DFT results

Measurements on unstrained ZnGeN2 (Pna21) find a volume of 11.40 Å³/atom (diffraction). At the PW91 level, ZnGeN2 in R3m, rhombohedral (-0.8% equibiaxial strain in (0001)) shows an average volume per atom of 12.0 Å^3/atom.